BaLaSiO3N (P212121), (001) surface by DFT-r2SCAN => surface formation energy 0.97 J/m²
MoTaTe2S2 (0001) (P-3m1) by optB86b-vdW => WF 6.13 eV
ScInO3 (R-3) by DFT-HSE06 => magnetization M 0.00 μ_B/atom
BiNiO3 (R3) by r2SCAN+U => volumetric mass density 8.51 g cm⁻³, formation energy ΔEcp relative to the most competing phases 37 meV per atom
GdAl (Pbcm), (140) surface by DFT-r2SCAN => surface formation energy 1.18 J/m²
BiLuS3 (C2/m) by r2SCAN+rVV10 => magnetization M 0.00 μ_B/atom
Cs4Rb10Si4Te3F24 (R-3m) by DFT-r2SCAN => magnetization M 0.00 μ_B/atom
Cd12Hg5GeSe6S12 (Cm) by r2SCAN+rVV10 => calculated band gap 0.42 eV
SnTe (R3m) by QSGW => calculated band gap 0.45 eV [measured: SnTe (Fm-3m): band gap = 0.18 eV]
Ru2O5 (P42/mnm) by DFT-r2SCAN => volume 12.6 Å3/atom
Re8B8H (P-6m2), no spin by DFT-r2SCAN => formation energy -0.27 eV per atom
MoSi2-type CuHf2 by DFT-r2SCAN => volume 18.5 Å3/atom [measured: volume = 18.64 Å³/atom (diffraction)]